Computed values

With r2SCAN+D3(BJ), we obtain for Cl (Cmce) (remark: without LO-TO splitting) a top optical phonon of 499 cm-1. In the lab, it shows a highest zone-centre phonon of 539 cm⁻¹ (Raman spectroscopy).
Calculations on InAlN₂ (R3̄m, no. 166) ((0001) biaxial strain, ε = +3.6%) with PBEsol (remark: without LO-TO splitting) yield a top optical phonon of 561 cm-1.
Calculations on Zr₂S (P6₃/mmc, no. 194) (under uniaxial strain of -1.5% in the [0001] direction) with r2SCAN (remark: without LO-TO splitting) yield a top optical phonon of 326 cm-1.
Calculations on Zn3SbI3 (Pm) with PBEsol (remark: without LO-TO splitting) yield a top optical phonon of 245 cm-1.
With PET-OMat-S (machine-learned potential), we obtain for Cs₂Na₃LiSbAs (Pm, no. 6) (remark: without LO-TO splitting) a top optical phonon of 261 cm-1.
Calculations on AgI3 (R-3m) with PBEsol (remark: without LO-TO splitting) yield a top optical phonon of 134 cm-1.
Calculations on Sc₂Rh₄Cu₂B (I4/mmm, no. 139) with HSE06 (remark: without LO-TO splitting) yield a top optical phonon of 607 cm-1.
With PET-OMat-S (machine-learned potential), we obtain for BaLaNi₂As₂ (P3̄m1, no. 164) (remark: without LO-TO splitting) a top optical phonon of 212 cm-1.
Calculations on Mg₂SnS₃O (Cm, no. 8) (shear strain of +5.4% between the [001] and [010] directions) with PET-OMAD-S (machine-learned potential) (remark: without LO-TO splitting) yield a top optical phonon of 550 cm-1.
With r2SCAN, we obtain for Na₂Pb₂S₃ (C2/m, no. 12) (under uniaxial strain of +1.5% in the [001] direction) (remark: without LO-TO splitting) a top optical phonon of 255 cm-1.
With r2SCAN, we obtain for K2NaInF6 (I4/m) (on the lattice of Rb2NaInF6) (remark: without LO-TO splitting) a top optical phonon of 497 cm-1.
Calculations on YGaO₂Te (P4mm, no. 99) with HSE06 (remark: without LO-TO splitting) yield a top optical phonon of 511 cm-1.
With PBEsol, we obtain for GeSn₈C (R3m, no. 160) (remark: without LO-TO splitting) a top optical phonon of 510 cm-1.
With r2SCAN, we obtain for Mg2PN3 (Cmc21) (remark: without LO-TO splitting) a top optical phonon of 1003 cm-1.
With r2SCAN, we obtain for MgSnZn₂Te₄ (I4̄, no. 82) (at the lattice parameters of CdSnZn₂Te₄) (remark: without LO-TO splitting) a top optical phonon of 226 cm-1.
Calculations on RhCuGa₂ (I4̄m2, no. 119) (at the lattice parameters of CoCuGa₂) with PBEsol (remark: without LO-TO splitting) yield a top optical phonon of 264 cm-1.